Computed values

## NiTaAs (space group P6₃/mmc)
r2SCAN meta-GGA results
C33: 245.1 GPa
C44: 84.76 GPa
isotropic Poisson ratio (VRH): 0.343
polycrystalline longitudinal sound velocity: 5.018 km/s
polycrystalline transverse sound velocity: 2.453 km/s
elastic Debye temperature θD: 336.9 K

## GaIn₂AsSb₂ (space group Imm2)
GGA-PBEsol results
bulk modulus: 49 GPa

## Pt₃V (space group Pm-3m)
SevenNet-0 (machine-learned potential) results
volume: 15.1 Å3/atom
experiment: volume 14.59 Å³/atom (diffraction)

## high-pressure clinoenstatite (MgSiO₃), external pressure of 4 GPa
PET-MAD-S 1.6 (machine-learned potential) results
remark: without LO-TO splitting
highest optical phonon frequency at Γ: 1065 1/cm
experiment: MgSiO3 (R-3) at ambient pressure: highest zone-centre phonon 802 cm⁻¹ (powder, 293 K, Raman spectroscopy)

## Hg₅CdSe₂Te₄ (space group Cm), external pressure of 1 GPa
HSE06 hybrid DFT results
volume: 32.6 Å3/atom

## Al₂Sr₃O₆ (space group I4/mmm)
LAK results
remark: doubtful: it includes the strain energy of another functional's geometry
E_form: -3.20 eV/atom
experiment: Al2Sr3O6 (Pa-3): formation enthalpy -844.79 kcal/mol (298 K)

## KCs₄ClI₄ (space group Immm)
GGA-PBEsol results
effective mass of electrons: 0.35 m₀

## YHBrI (space group P63mc)
rVV10 results
volume: 24.6 Å3/atom